formula & space group & theory & computed smallest direct band-gap energy E$_{g}$,dir [eV] & measured \\
\hline
InGaS3 & P-3m1 & HSE06 & 1.67 & InGaS3 (P61): band gap = 2.73 eV (imaging spectroscopic ellipsometry) \\